DFT results

crystal, space group, case, method, remark, result, experiment
CuIn7La2, P4mm, "V_In⁰ (site 2 of 5), 30-atom cell", HSE06, -, electronic density of states near the Fermi level (within about 0.4 eV) 0.307 states/eV per atom, -
Cr5Al, P4/mmm, "(101) surface, 5.5 Å film", r2SCAN, doubtful, surface formation energy 2.33 J m-2, -
ScIn2N3, Immm, "(010) surface, 11.6 Å film", HSE06, -, computed smallest direct gap 1.600 eV, -
AgCaSb(010) surface, Pnma, 4.6 Å film, HSE12, -, computed VBM–CBM gap 1.18 eV, -
FeIr2Rh, I4/mmm, -, r2SCAN, -, cell volume per atom 13.7 A^3/atom, -
RbSn2Br5, "Fmmm, no. 69", "K on the Rb site, 1 in 4", HSE06, -, computed largest gap near EF 3.167 eV; computed HOMO-LUMO energy gap ΔEHL 3.167 eV, "undoped RbSn2Br5 (I4/mcm): optical gap 3.2 eV (powder, optical spectroscopy)"
HfP2O6Cl2, P-3m1, -, vdW-DF-C09, doubtful: it relaxed to a cell whose proportions differ from the given one's by over 8%, electron effective mass m* 0.93 m_e, -
SrCaRu2O6, Amm2, "H substituting for O (site 2 of 4), 1 in 18", r2SCAN, -, substitutional energy 2.97 eV, -